DFT results

optB86b-vdW predicts that Ta4NbW (C2/m) (+0.8% biaxial strain in the (010) plane) has a theoretical energy band gap of 0.00 eV.
HLE16 predicts that BeRbAs (P-6m2, no. 187) has a theoretical energy band gap of 2.04 eV.
GW (G₀W₀@PBE) predicts that ordered Mg0.5Zn0.5O (P-6m2, no. 187) (4.5 GPa) has a theoretical energy band gap of 3.13 eV. Experimentally, Mg0.5Zn0.5O (alloy, P63mc) has a band gap of 4.5 eV (film).
vdW-DF-cx predicts that α-AlAgO2 has a theoretical energy band gap of 1.48 eV. When it is measured, the optical gap is 3.6 eV (powder, diffuse reflectance).
PBEsol+SOC gives Na3ClBr2 (P-3m1) a theoretical energy band gap of 3.95 eV.
hybrid DFT (HSE06) gives BTe (R3m, no. 160) a theoretical energy band gap of 2.00 eV.
r²SCAN+rVV10 predicts that Bi2SnS2Te2 (R3m, no. 160) (remark: doubtful: the gap is so narrow that the bands may be crossed or inverted) has a theoretical energy band gap of 0.11 eV.
HSE12s+SOC gives SrHfNbVO8 (Cm) a theoretical energy band gap of 5.36 eV.
WC predicts that ZrSrN2 (R-3m, no. 166) ((0001) plane strained biaxially by +1.2%) has a theoretical energy band gap of 0.30 eV.
hybrid DFT (HSE06) predicts that Rb2CN2 (C2/m) has a theoretical energy band gap of 4.17 eV.
DFT (r2SCAN) gives InLaS2 (R-3m, no. 166) a theoretical energy band gap of 1.82 eV.
hybrid DFT (HSE06) gives Al2GaBP4 (R3m, no. 160) a theoretical energy band gap of 1.79 eV.
hybrid DFT (HSE06) predicts that TiBaAs2 (P63/mmc, no. 194) ((0001) plane strained biaxially by +1.2%) has a theoretical energy band gap of 0.00 eV.
hybrid DFT (HSE06) gives AlGa2P2As (Cm, no. 8) (+1.6% uniaxial deformation along [100], cell otherwise fixed) a theoretical energy band gap of 2.07 eV.
MS0 gives SnSi2Ge3 (P3m1, no. 156) ((0001) plane strained biaxially by -1.5%) (remark: doubtful: so small a gap may close between the k-points) a theoretical energy band gap of 0.10 eV.
hybrid DFT (HSE06) predicts that Rb2SeCl4IBr (I4mm, no. 107) ((110) in-plane biaxial strain of +2.4%, no out-of-plane cell relaxation) has a theoretical energy band gap of 2.51 eV.
DSH gives La2O3 (R-3c, no. 167) a theoretical energy band gap of 6.20 eV. In experiments on La2O3 (P-3m1), the band gap is 6.0 eV.
WC gives ordered Ga0.8Al0.2Sb0.6As0.4 (Imm2, no. 44) (remark: doubtful: the gap is so narrow that the bands may be crossed or inverted) a theoretical energy band gap of 0.07 eV.
DFT-PBEsol predicts that BeCd3S2Te2 (R3m, no. 160) has a theoretical energy band gap of 0.00 eV.
HSEsol gives Al2Y6N (Fm-3m, no. 225) a theoretical energy band gap of 0.00 eV.
DFT (LDA) predicts that B3AlSb3As (Amm2, no. 38) (1.5 GPa) has a theoretical energy band gap of 0.63 eV.
TASK gives Zn4Mg3Se7 (R3m, no. 160) a theoretical energy band gap of 3.12 eV.
r²SCAN+SOC gives Cs4ClBr3 (Pm-3m) (on the lattice of Fr4ClBr3) a theoretical energy band gap of 4.70 eV.
r²SCANh predicts that Ti2HfO6 (P-31m, no. 162) has a theoretical energy band gap of 4.00 eV.
HSE12s gives PtHfSr (P4/nmm, no. 129) a theoretical energy band gap of 0.00 eV.
HSE12s gives Si (C2/m, no. 12) (-1% [100] uniaxial strain) a theoretical energy band gap of 0.71 eV. Experiment gives unstrained Si (diamond cubic, Fd-3m) a band gap of 1.17 eV (0 K, literature experimental gap versus temperature).
hybrid DFT (HSE06) predicts that TiAs (P63/mmc, no. 194) (+4.5% uniaxial deformation along [11-20], cell otherwise fixed) has a theoretical energy band gap of 0.00 eV.
evGW0@r²SCAN gives CdPbSe2 (R-3m, no. 166) a theoretical energy band gap of 0.92 eV.
N12 gives TaVGe4 (P-1, no. 2) a theoretical energy band gap of 0.00 eV.
hybrid DFT (HSE06) gives ScCaSe2 (R-3m, no. 166) (lattice parameters set to CaYSe2 values) a theoretical energy band gap of 0.00 eV.
optB88-vdW predicts that 2H-WSe2 has a theoretical energy band gap of 0.99 eV. As measured, it has a band gap of 1.2 eV (n-type).
PBEsol+SOC predicts that BaMnNiAs2 (F222) has a theoretical energy band gap of 0.00 eV.